r²SCAN predicts that BaZrIr(100) surface in P4/nmm, no. 129 (slab thickness = 11.7 Å) has a work function φ of 2.75 eV.
PBEsol predicts that Sc$_{2}$Fe$_{3}$Al(10$\bar{1}$0) surface in P6$_{3}$/mmc, no. 194 (slab thickness = 8.6 Å) has a work function φ of 3.51 eV.
HISS predicts that Hf$_{3}$Rh$_{2}$CuGaAl$_{2}$(010) surface in Amm2, no. 38 (slab thickness = 6.2 Å) has a work function φ of 4.27 eV.
PBEsol gives a (110)-cut slab of MgTi$_{2}$Mo (roughly 9 angstroms thick, using the ordered phase's crystallographic axes, outermost magnesium atoms replaced by silver) a work function φ of 4.31 eV.
LDA predicts that the (100) surface of ScCoBN in P4/nmm (9.9 Å film) has a work function φ of 4.31 eV.
WC gives HfRu$_{2}$Si$_{2}$(100) surface in I4/mmm, no. 139 (slab thickness = 6.1 Å) a work function φ of 4.49 eV.
r²SCAN predicts that BaRh$_{2}$GaAs(100) surface in I4mm, no. 107 (slab thickness = 6.3 Å) has a work function φ of 3.70 eV.
HSE06+D3(BJ) gives a 2D form of TaSe$_{2}$ in R$\bar{3}$m, no. 166 (2L) a work function φ of 4.75 eV. In the lab, TaSe2 (P63/mmc) shows a work function of 5.5 eV (film, 4 layers, in-situ ultraviolet photoemission).